Simulation summary

Compound	Space group	System	Method	Remark	Result	observed
RuAl	P4/mmm	-	r2SCAN+SOC	-	ΔE<sub>f</sub> -0.72 eV atom⁻¹	RuAl (Pm-3m): formation enthalpy -0.5649 eV/atom (calorimetry)
AlBN<sub>2</sub>	P3m1	+6.75% shear strain between [11-20] and [1-100]	hybrid DFT (HSE06)	-	calculated band gap 5.19 eV	-
C<sub>2</sub>HgN<sub>2</sub>S<sub>2</sub>	P2<sub>1</sub>/c	-	rVV10	-	V/N 19.4 Å3/atom	C2HgN2S2 (C2/m): volume 20.12 Å³/atom (diffraction)
LiSb<sub>3</sub>O<sub>4</sub>I<sub>2</sub>	Amm2	-	PBEsol+D3	-	hole effective mass (harmonic mean over directions) 0.949 m_0	-
Pb<sub>2</sub>Sn<sub>2</sub>SSe<sub>3</sub>	Pmm2	+0.75% uniaxial strain along [010]	DFT-PBEsol	-	V/N 26.8 Å3/atom	-
WTi<sub>3</sub>C<sub>4</sub>	P-6m2	-	r2SCAN+D3(BJ)-ATM	-	V/N 10.6 Å3/atom	-
Ga<sub>2</sub>AlP<sub>3</sub>	C222	on the lattice of Ga2AlAs3	evGW@r2SCAN	-	calculated min. direct gap 2.395 eV	-
B3 BeS	-	-2% uniaxial strain along [001]	DFT-PBEsol	-	energy difference ΔE with respect to the unstrained lattice 2.245 meV per atom; uniaxial stress (tension positive) -2.373 GPa	-
In<sub>3</sub>Al<sub>2</sub>NSb<sub>4</sub>	R3m	-	hybrid DFT (HSE06)	-	V/N 28.5 Å3/atom	-
MoSiGe	P3<sub>2</sub>12	+0.75% biaxial strain in the (0001) plane	hybrid DFT (HSE06)	-	calculated min. direct gap 0.900 eV; energy difference ΔE with respect to the unstrained lattice 1.911 meV per atom; average in-plane normal stress (+ tensile, − compressive) 2.866 GPa	-
AlNbO4	Cmmm	-	hybrid DFT (HSE06)	-	calculated band gap 2.92 eV	-
In<sub>7</sub>PAs<sub>6</sub>	R3m	+2% uniaxial strain along [11-20]	DFT (r2SCAN)	without LO-TO splitting	ω<sub>max</sub>(Γ) 314 cm^-1	-